Within r2SCAN+U, iron(III) oxide (space group No. 12) is found to have a mean atomic volume of 11.1 Å3/atom. When Fe2O3 (R-3c) is measured, the volume is 10.09 Å³/atom (diffraction).

RbBaBiHfO₆ (space group No. 216) was studied in r2SCAN, where its mean atomic volume equals 14.7 Å3/atom.

Within r2SCAN+rVV10, CaAg₃PS (space group No. 216) is found to have an E_form of -0.56 eV atom⁻¹.

Within r2SCAN+rVV10, lanthanum mercury antimonide (La₆Hg₃Sb₈) (space group No. 5) is found to have a calculated band gap of 0.00 eV.

Within r2SCAN, potassium molybdenum sulfide (KMoS₂) (space group No. 13) is found to have a crystallographic density Dx of 3.86 g/cm³ and an energy of cohesion of 4.11 eV atom⁻¹.

Within r2SCAN+rVV10, cesium rubidium tantalum telluride (CsRb₂TaTe₅) (space group No. 4) is found to have a mean atomic volume of 37.4 Å3/atom.

Within r2SCAN+U, chromium antimonate (space group No. 14) is found to have a crystallographic density Dx of 6.06 g/cm³.

AgTe3I (space group Pmna) was studied in HSE06, where its calculated min. direct gap equals 1.55 eV.

ScCoAl intermetallic (space group No. 166) was studied in r2SCAN, where its net spin moment equals 0.00 μB/atom.

silver iodide (space group No. 164) was studied in r2SCAN+rVV10, where its crystallographic density Dx equals 6.11 g/cm³ and its energy of cohesion equals 2.58 eV atom⁻¹. Measurements on AgI (phase not stated) find a cohesive energy of 453.23 kJ/mol, or 2.3487 eV per atom (enthalpy of atomisation at 298.15 K). Measurements on AgI (α (hexagonal), P63mc) find a density of 5.683 g/cm³ (303 K).

thionyl dichloride (space group No. 14) was studied in r2SCAN+D4, where its calculated min. direct gap equals 3.86 eV.

Within r2SCAN+U fit to orders, Monte Carlo, iron hafnium fluoride (FeHfF₆) (space group No. 71) is found to have a T_N (fit to magnetic configurations) of 2 K.